First-principles data

When Hf2NiP (space group P21/m, #11) is calculated with DFT-r2SCAN, the mean atomic volume is 16.1 Å³ per atom.
When V6W3Mo (space group P21/m, #11) is calculated with DFT-r2SCAN, the mean atomic volume is 14.2 Å³ per atom.
We ran DFT-r2SCAN on brownmillerite C2A and found that its mean atomic volume is 11.3 Å³ per atom.
We ran HSEsol on CaNbO4 (space group P21/c) and found that its mean atomic volume is 12.2 Å³ per atom.
We ran DFT-r2SCAN on Ti6GaSb (space group Pm-3) and found that its mean atomic volume is 17.0 Å³ per atom.
When Ba3Ni2O6 (space group I4/mmm, #139) is calculated with DFT-r2SCAN, the mean atomic volume is 14.9 Å³ per atom.
We ran DFT-r2SCAN on Sr5Nb4O15 (space group P-3c1) and found that its mean atomic volume is 13.3 Å³ per atom. Experiment gives it a volume of 13.30 Å³/atom (293 K, diffraction).
We ran r²SCAN+rVV10 on Y3GeN2 (space group Cmcm, #63) (no spin) and found that its mean atomic volume is 17.6 Å³ per atom.
When Fe13Ti7O30 (space group P1, #1) is calculated with DFT-r2SCAN, the mean atomic volume is 10.2 Å³ per atom.
We ran DFT-PBEsol on MgCoGe (space group P4/nmm) and found that its mean atomic volume is 15.1 Å³ per atom.
When Rb2Na4Co2O5 (space group P42/mnm, #136) is calculated with r²SCAN+rVV10, the mean atomic volume is 15.7 Å³ per atom. Experiment gives it a volume of 16.47 Å³/atom (diffraction).
When Hf4C3Sb (space group P63/mmc) is calculated with DFT-r2SCAN, the mean atomic volume is 14.8 Å³ per atom.
When Co20Al3B6 (space group Fm-3m, #225) is calculated with DFT-r2SCAN, the mean atomic volume is 9.7 Å³ per atom.
We ran DFT-r2SCAN on Fe5Co4Ge (space group C2/m, #12) and found that its mean atomic volume is 11.5 Å³ per atom.
When diindium trisulfide (space group Cc, #9) is calculated with DFT-HSE06, the mean atomic volume is 27.4 Å³ per atom. Experiment gives In2S3 (R-3c) a volume of 21.83 Å³/atom (diffraction).
We ran r²SCAN+rVV10 on tetragonal thallium indium selenide (space group I4/mcm, #140) and found that its mean atomic volume is 27.9 Å³ per atom. When it is measured, the volume is 27.77 Å³/atom (diffraction).